## KAu3S2 (space group C2/m), -1.5% biaxial strain in the (001) plane
HSE06@PBE results
calculated minimum direct band gap: 2.091 eV

## Li6LaYSb4 (space group P2/m)
PBE results
E_form: -0.86 eV/atom

## GaAlAsSb (space group R3m)
PET-OMAD-S (machine-learned potential) results
modulus of rigidity (Hill average): 30.38 GPa
aggregate Young's modulus Y (VRH): 76.83 GPa
elastic stiffness coefficient c11: 97.30 GPa
elastic stiffness coefficient c12: 31.46 GPa
elastic stiffness coefficient c13: 30.53 GPa
elastic stiffness coefficient c33: 109.8 GPa

## LaVO3 (space group Pm-3m)
WC results
remark: not the ground state; doubtful
largest local spin magnetic moment μ_spin: 0.443 μB
experiment: LaVO3 (phase not stated): ordered moment 1.31 μB (for V, 4.2 K)

## PdNiGe (space group P4/nmm), +3% biaxial strain in the (001) plane
PBE results
average DOS within approximately ±0.2 eV of the Fermi level: 0.204 states/eV per atom
energy relative to the unstrained structure: 16.80 meV/atom
mean in-plane normal stress in the tension-positive convention: 6.104 GPa

## Cd5ZnS5Se (space group P3m1)
Stillinger-Weber (force field) results
cell volume per atom: 24.3 A^3/atom

## γ-P3N5, -2.4% biaxial strain in the (001) plane
LDA results
cell volume per atom: 8.7 A^3/atom
experiment: unstrained P3N5 (Imm2): volume 9.25 Å³/atom (diffraction)

## ordered InP0.375As0.25Sb0.375 (space group Pm), -1.5% biaxial strain in the (100) plane
PBEsol results
maximum first-shell bond length around indium: 2.794 Å
out-of-plane strain ε_⊥ for the (100) orientation: 0.962 %

## Cd3Y2Al3 (space group P-6m2)
PW91 results
average DOS within approximately ±0.2 eV of the Fermi level: 0.567 states/eV per atom

## HfReS2Se2 (space group P-6m2)
rev-vdW-DF2 results
calculated band-gap energy: 0.00 eV

## Zn2SeTe (space group R3m)
r²SCAN results
cell volume per atom: 25.4 A^3/atom

## NaCl-type CdS
HSE06 results
calculated band-gap energy: 0.89 eV
experiment: CdS (phase not stated): band gap 2.4 eV (bulk crystal)

## Pb2SnTiO6 (space group P4mm), -4.5% biaxial strain in the (001) plane, other dimensions held
PBE results
energy relative to the unstrained structure: 63.50 meV/atom
mean in-plane normal stress in the tension-positive convention: -17.91 GPa

## rock-salt ThC (space group Fm-3m)
MS2 results
average DOS within approximately ±0.2 eV of the Fermi level: 0.472 states/eV per atom
mean carrier speed at the Fermi energy: 4.332 10⁵ m/s

## InGaO3 (space group R-3), +2% biaxial strain in the (0001) plane
SevenNet-l3i5+D3(BJ) (machine-learned potential) results
cell volume per atom: 11.7 A^3/atom
experiment: unstrained InGaO3 (P63/mmc): volume 11.42 Å³/atom (diffraction)

## Sr2CrMoO6 (space group Fm-3m)
PBEsol results
net magnetic moment μ: 0.20 μB per atom

## AgNO3 (space group R-3c)
PBEsol results
calculated band-gap energy: 1.49 eV

## VO2 (space group I4/m)
PBE+D2 results
remark: doubtful: it includes the strain energy of another functional's geometry
E_form: -2.35 eV/atom
experiment: VO2 (P21/c): formation enthalpy -717.6 kJ/mol, or -2.479 eV/atom (298.15 K)

## Zn3In2Si3N8 (space group Pm), -1.5% uniaxial strain along [100]
PBEsol results
cell volume per atom: 11.5 A^3/atom

## CsCl-type AlNi, +4.5% biaxial strain in the (111) plane
EAM (force field) results
energy relative to the unstrained structure: 45.86 meV/atom
mean in-plane normal stress in the tension-positive convention: 13.20 GPa

## Cs3CrO3 (space group P213)
PBE+U results
largest local spin magnetic moment μ_spin: 2.850 μB

## SiGe (space group Pm)
MACE-MPA-0 (machine-learned potential) results
lowest zone-center optical phonon frequency (negative if imaginary): 78.03 cm-1

## Fe2Au3 (space group I4/mmm)
r²SCAN results
average DOS within approximately ±0.2 eV of the Fermi level: 0.556 states/eV per atom
largest local spin magnetic moment μ_spin: 3.208 μB

## Hf4Al2CN (space group P-3m1)
PBE results
calculated density: 10.13 g cm⁻³
average distance from each atom to its closest neighbor: 2.433 Å
unit cell dimension a: 3.239 Å
lattice parameter c: 14.32 Å
average Hf-site bond length (3 nearest neighbors): 2.257 Å

## ordered ZnS0.5Te0.5 (space group P3m1), at 0.5 GPa
PBE results
volume strain ε_V: -0.937 %

## PtFe (space group R-3m), -3% biaxial strain in the (0001) plane, other dimensions held
r²SCAN results
remark: not the ground state
average DOS within approximately ±0.4 eV of the Fermi level: 0.833 states/eV per atom
largest local spin magnetic moment μ_spin: 2.851 μB
experiment: unstrained PtFe (CuAuI type, P4/mmm): ordered moment 2.8 μB (for Fe, 300 K, atomically ordered)

## AuLi3 (space group Fm-3m)
PBE results
calculated density: 5.727 g cm⁻³
average distance from each atom to its closest neighbor: 2.737 Å
unit cell dimension a: 6.321 Å
average Li-site bond length (8 nearest neighbors): 2.737 Å
experiment: a = 6.302 Å (Fe3Al type (D0_3))

## AgLaNCl (space group R3m)
rev-vdW-DF2 results
E_form: -1.08 eV/atom

## Zr3CN (space group R-3), -1.6% uniaxial strain along [0001]
r²SCAN results
⟨ε_⊥⟩: 0.389 %

## PbVO3 (space group P4mm), +2.25% biaxial strain in the (001) plane
PBE results
largest local spin magnetic moment μ_spin: 0.928 μB

## WPtS4 (space group P2/m), at 1 GPa
r2SCAN+rVV10 results
unit cell dimension a: 5.328 Å
b-axis lattice constant: 3.401 Å
lattice parameter c: 6.182 Å
calculated density: 7.521 g cm⁻³
average distance from each atom to its closest neighbor: 2.397 Å
d_min(W–first shell): 2.380 Å

## Co4NiSi10 (space group R-3m), -3% biaxial strain in the (10-10) plane
PET-OMat-S (machine-learned potential) results
energy relative to the unstrained structure: 21.04 meV/atom
mean in-plane normal stress in the tension-positive convention: -8.692 GPa